Computed values

r2SCAN meta-GGA predicts that HfSnS4 (space group I212121) has a mean electron effective mass of 0.34 electron masses.

optB88-vdW gives NbSiC2 (space group P-4m2) a formation energy of 0.18 eV per atom.

r2SCAN meta-GGA predicts that Y3ScCu4 (space group Im-3m) (biaxially strained by +1% in the (111) plane, cell otherwise fixed) has a mean distance to the nearest neighbour of 2.953 Å, a shortest distance from Sc to its first shell of neighbours of 2.953 Å and a longest distance from Sc to its first shell of neighbours of 2.979 Å.

DFT (PBE) gives LiGaO2 (lithium metagallate) (space group Pna21) a volume of 11.2 Å³ per atom. Measurements on it find a volume of 10.75 Å³/atom (diffraction).